Q: What does r2SCAN+rVV10 give for VBaLiO₄ (#9)?
A: The volume is 15.0 Å³ per atom.

Task: estimate the r2SCAN+U result for VZrScF₉ (#10).
Answer: volume 18.4 Å³ per atom

Task: estimate the r²SCAN result for Re₂CaGe₂ (#139).
Answer: volume 18.2 Å³ per atom

Q: What does r2SCAN+rVV10 give for K2ReI2Cl4 (I4/m)?
A: The volume is 30.5 Å³ per atom.

Task: estimate the r2SCAN+rVV10 result for TaPbO₄ (#122).
Answer: volume 14.0 Å³ per atom

Task: estimate the r2SCAN+rVV10 result for KI₂ (#139).
Answer: volume 43.7 Å³ per atom

Task: estimate the PBE+U result for MgFeO(AsO4) (C2/c).
Answer: volume 12.3 Å³ per atom

Q: What does r²SCAN give for VCeB₄ (#191)?
A: The volume is 9.8 Å³ per atom.

Task: estimate the r²SCAN result for TaHf₂LaO₈ (#3).
Answer: volume 13.0 Å³ per atom

Q: What does r2SCAN+U+rVV10 give for Mn₂Cs₃F₉ (#8)?
A: The volume is 18.4 Å³ per atom.

Task: estimate the r2SCAN+U result for CoP₂O₆ (cobalt(II) metaphosphate) (#5).
Answer: volume 13.1 Å³ per atom
In experiments on CoP2O6 (C2/c), the volume is 11.84 Å³/atom (diffraction).

Task: estimate the r2SCAN+U result for PdFeAgF₆ (#51).
Answer: volume 14.7 Å³ per atom

Q: What does r²SCAN give for RuRhO₄ (#14)?
A: The volume is 10.4 Å³ per atom.

Q: What does r²SCAN give for Ca₂RuO₄ (dicalcium ruthenate) (#14)?
A: The volume is 12.6 Å³ per atom.
As measured, Ca2RuO4 (Pbca) has a volume of 12.69 Å³/atom (diffraction).

Task: estimate the GGA-PBE result for MnFe₂Ge (#225).
Answer: volume 11.6 Å³ per atom

Q: What does r2SCAN+U give for CrLiF₄ (#13)?
A: The volume is 10.4 Å³ per atom.

Q: What does r2SCAN+U give for Ba₃Ni₂O₁₂P₂ (#12)?
A: The volume is 13.9 Å³ per atom.

Q: What does r2SCAN+D4 give for Bi₃SeS₂I₃ (#157)?
A: The volume is 33.9 Å³ per atom.

Q: What does r²SCAN give for HfFe2P2 (I4/mmm)?
A: The volume is 12.4 Å³ per atom.

Task: estimate the r²SCAN result for Al₉Sr₅ (#166).
Answer: volume 25.2 Å³ per atom
When it is measured, the volume is 25.47 Å³/atom (diffraction).

Task: estimate the r2SCAN+rVV10 result for Pb₂PtK (#166).
Answer: volume 30.1 Å³ per atom

Task: estimate the r2SCAN+D4 result for ZrCl₂ (zirconium(II) chloride) (#12).
Answer: volume 23.7 Å³ per atom
When ZrCl2 (R3m) is measured, the volume is 21.33 Å³/atom (diffraction).

Task: estimate the PBE+U result for NiCr2O4 (I41/amd).
Answer: volume 10.7 Å³ per atom
Experimentally, NiCr2O4 (I41/amd) has a volume of 10.22 Å³/atom (200 K, diffraction).

Q: What does GGA-PBE give for BiCaLi (#216)?
A: The volume is 26.7 Å³ per atom.